Task: estimate the vdW-DF2 result for BiCu3S3 (space group P212121) (remark: it relaxed far from the starting structure).
Answer: lattice constant a 7.274 Å, lattice constant b 8.509 Å and lattice constant c 10.395 Å
Measurements on BiCu3S3 (P212121) find a = 6.706 Å (300 K, powder XRD, on the paper's own axes).

Q: What does AM05 give for NaCrSi2O6 (space group C2/c)?
A: The volume is 10.6 Å³ per atom.
Measurements on it find a volume of 10.47 Å³/atom (diffraction).

Task: estimate the BLYP result for AsKO5Ti (space group Pna21, orthorhombic).
Answer: lattice constant a 13.461 Å, lattice constant b 6.730 Å and lattice constant c 11.026 Å
Measurements on it find a = 13.103, b = 6.558, c = 10.746 Å (293 K, diffraction, on the paper's own axes).

Q: What does BEEF-vdW give for Cu3Mg(OH)6Cl2 (space group P-3m1)?
A: The energy of formation is -1.03 eV per atom.

Task: estimate the r2SCAN+rVV10 result for 3R-Cl2Zr.
Answer: lattice constant a 3.389 Å and lattice constant c 19.378 Å
As measured, it has a = 3.382, c = 19.378 Å (3-layer polytype, single crystal, single-crystal X-ray diffraction).

Task: estimate the hybrid DFT (HSE06) result for β-FeO4S.
Answer: volume 12.1 Å³ per atom
In experiments on it, the volume is 11.81 Å³/atom (293 K, diffraction).

Task: estimate the PBE0 result for ReCl3 (space group R-3m) (remark: it relaxed far from the starting structure).
Answer: volume 31.6 Å³ per atom
In the lab, it shows a volume of 26.13 Å³/atom (diffraction).

Q: What does r2SCANh give for chalcopyrite AgGaS2 (space group I-42d)?
A: The isotropic shear modulus is 20.7 GPa, the isotropic Young's modulus is 56.5 GPa, the isotropic Poisson's ratio is 0.364, the elastic constant C11 is 91.3 GPa, the elastic constant C12 is 60.0 GPa and the elastic constant C13 is 60.1 GPa.
Measurements on AgGaS2 (I-42d) find a shear modulus of 19 GPa, a Young's modulus of 52 GPa, a Poisson's ratio of 0.37, a C11 of 87.9 GPa (chalcopyrite, Brillouin scattering), a C12 of 58.4 GPa (chalcopyrite, Brillouin scattering) and a C13 of 59.6 GPa (average of published measurements).